Calculated properties

We ran HSE06 on Y2Sc2InN5 (space group Immm) and found that its calculated Eg (direct) is 1.777 eV.
When ordered MoS0.5SeTe0.5 (space group Pm, no. 6) is calculated with HSE06+D3, the shortest Se–neighbor distance in the first coordination shell is 2.505 Å and the d_max from Se to its first coordination shell is 2.519 Å.
When Al3 B1 P3 Sb1 (space group Amm2, no. 38) is calculated with HSEsol+SOC, the calculated band gap is 1.2 eV.
When MgBePb2As4 (space group I-4) is calculated with PBEsol, the Hill-averaged shear modulus GH is 23.00 GPa, the Young's modulus (Voigt–Reuss–Hill average) is 60.20 GPa, the single-crystal elastic constant C11 is 68.95 GPa, the single-crystal elastic constant C12 is 43.40 GPa, the single-crystal elastic constant C13 is 41.83 GPa and the single-crystal elastic constant C33 is 80.28 GPa.
When In2O3 (indium(III) oxide) (space group Pbcn, no. 60) (+1.5% isotropic strain within the (010) plane) is calculated with HLE17, the calculated Eg (direct) is 1.762 eV. When unstrained In2O3 (cubic, Ia-3) is measured, the band gap is 2.8 eV.
We ran PET-MAD-S 1.6 (machine-learned potential) on intermetallic BaAgZnGa2 (space group I-4m2, no. 119) and found that its cell volume per atom is 23 Å^3/atom.
When ordered Mg0.5Cd0.25Zn0.25O (space group R-3m, no. 166) (pressure: 15 GPa) is calculated with r²SCANh, the calculated Eg (direct) is 3.646 eV.
When Ta5Co (space group P2/m) is calculated with PBEsol, the cell volume per atom is 16 Å^3/atom.
We ran HSE06 on intermetallic Mg2Y3Ag (space group P4/mmm, no. 123) and found that its electronic density of states near the Fermi level (within about 0.2 eV) is 0.767 states/eV per atom.
When ordered Mg0.2Cd0.4Hg0.4Se (space group I-4m2, no. 119) (ε_[110] = -2.4%, uniaxial) is calculated with HSE06, the average transverse strain is 1.000 %.
We ran r2SCAN on HgPb2ZnTe4 (space group C2/m) (on the lattice of HgSn2ZnTe4) and found that its calculated band gap is 0.0 eV.
We ran rSCAN on wurtzite ZnO (space group P63mc) and found that its cell volume per atom is 12 Å^3/atom. When it is measured, the volume is 11.80 Å³/atom (diffraction).
When K2Li2ZrSe4 (potassium lithium zirconium selenide) (space group C2/m, no. 12) is calculated with MACE-MPA-0+D3(BJ) (machine-learned potential), the cell volume per atom is 24 Å^3/atom.
When Rb3TlCl4 (rubidium thallium chloride) (space group I4/mmm, no. 139) is calculated with r²SCAN+D3(BJ)-ATM, the relative permittivity εr (electronic contribution, averaged over directions) is 2.683, the polarization-averaged long-wavelength refractive index is 1.638 and the refractive index difference ne − no is -0.023.
When YScGa2N4 (space group P4/mmm) is calculated with PET-OMat-S (machine-learned potential) (remark: without LO-TO splitting), the maximum zone-center phonon frequency (no LO-TO splitting) is 592 cm^-1.
When ordered In0.75Al0.25As0.75Sb0.25 (space group R3m, no. 160) is calculated with vdW-DF2, the softest optical mode frequency at q = 0 (negative if unstable) is 29.86 cm^-1.
We ran PET-OMat-S (machine-learned potential) on As1 B2 P1 (space group P-4m2, no. 115) (+0.75% isotropic strain within the (100) plane) (remark: without LO-TO splitting) and found that its maximum zone-center phonon frequency (no LO-TO splitting) is 737 cm^-1.
When CsLiCdO2 (space group C2/m) is calculated with PBEsol, the Hill-averaged shear modulus GH is 13.99 GPa, the Young's modulus (Voigt–Reuss–Hill average) is 38.28 GPa, the ν_VRH is 0.368, the longitudinal sound speed in the polycrystalline material is 3.476 km/s and the transverse acoustic velocity vT in polycrystalline form is 1.589 km/s.
We ran PBEsol on LaNaOTe (space group P4/nmm) and found that its Hill-averaged shear modulus GH is 29.40 GPa, its Young's modulus (Voigt–Reuss–Hill average) is 74.65 GPa, its single-crystal elastic constant C11 is 102.6 GPa, its single-crystal elastic constant C12 is 35.52 GPa and its single-crystal elastic constant C13 is 34.20 GPa.
We ran PET-MAD-S 1.6 (machine-learned potential) on intermetallic HfTi2Ga (space group P4/mmm, no. 123) (remark: without LO-TO splitting) and found that its maximum zone-center phonon frequency (no LO-TO splitting) is 259 cm^-1.
When intermetallic Mg3Rh2Au (space group Cmmm, no. 65) (with the lattice vectors of Mg3Rh2Ni) is calculated with AM05, the calculated band gap is 0.0 eV.
We ran PBEsol on intermetallic ZrCoCuZn (space group F-43m, no. 216) and found that its elastic Debye temperature θD is 286.7 K.
When Cu2ZnSnS4 (space group I-42m) (+2.25% uniaxial strain along [100], other dimensions held) is calculated with HSE06, the calculated band gap is 1.2 eV.
When Cd1 Cl3 F1 K2 (space group Immm, no. 71) is calculated with PBEsol, the reciprocal of the direction-averaged inverse hole effective mass is 0.921 mₑ, the Hill-averaged shear modulus GH is 10.60 GPa, the Young's modulus (Voigt–Reuss–Hill average) is 28.26 GPa, the Γ-point frequency of the computational cell's topmost phonon branch is 398.5 cm^-1, the ν_VRH is 0.333 and the longitudinal sound speed in the polycrystalline material is 3.801 km/s.
We ran AM05 on CaLu2O4 (space group Fd-3m) (remark: doubtful) and found that its reciprocal of the direction-averaged inverse hole effective mass is 1.689 mₑ.
We ran HSE06 on V2Pt3Zn (space group P4/mmm) (+1.5% uniaxial strain along [001], other dimensions held) (remark: without LO-TO splitting) and found that its maximum zone-center phonon frequency (no LO-TO splitting) is 305 cm^-1.
When SnS (tin monosulfide) (space group Pnma, no. 62) (ε_[001] = +1.2%, uniaxial) is calculated with CHGNet 0.3.0 (machine-learned potential) (remark: doubtful: it relaxed to a cell whose proportions differ from the given one's by over 8%), the cell volume per atom is 26 Å^3/atom. When unstrained SnS (Pnma) is measured, the volume is 24.19 Å³/atom (diffraction).
When NaHS (space group I4/m) (-2.4% biaxial strain in the (001) plane) is calculated with r2SCAN, the softest optical mode frequency at q = 0 (negative if unstable) is 41.87 cm^-1, the relative permittivity εr (electronic contribution, averaged over directions) is 3.382, the polarization-averaged long-wavelength refractive index is 1.839 and the refractive index difference ne − no is -0.112.
We ran HSE06 on B1 Hf1 Na1 O4 (space group I-4, no. 82) and found that its softest optical mode frequency at q = 0 (negative if unstable) is 129.1 cm^-1.
We ran PBEsol on Sn3PbS8 (space group R-3) and found that its formation energy is -0.3 eV/atom.
We ran BLYP on intermetallic BaCuZnIn (space group R3m, no. 160) and found that its cell volume per atom is 28 Å^3/atom.
We ran PBEsol on Pt (platinum) (space group Fm-3m, no. 225) and found that its room-temperature resistivity is 8 micro-ohm cm. When it is measured, the resistivity is 9.8 μΩ cm (fcc, 273 K).